Q: What does revPBE give for ordered InP0.5As0.5 (#115) (+3% biaxial strain in the (001) plane) (remark: without LO-TO splitting)?
A: The top optical phonon is 266 cm-1.

Experimentally, KNbO3 (R3m) has a highest zone-centre phonon of 600 cm⁻¹ (A1(TO) frequency).
Task: estimate the GGA-PBE result for rhombohedral perovskite potassium niobium oxide (remark: without LO-TO splitting).
Answer: top optical phonon 586 cm-1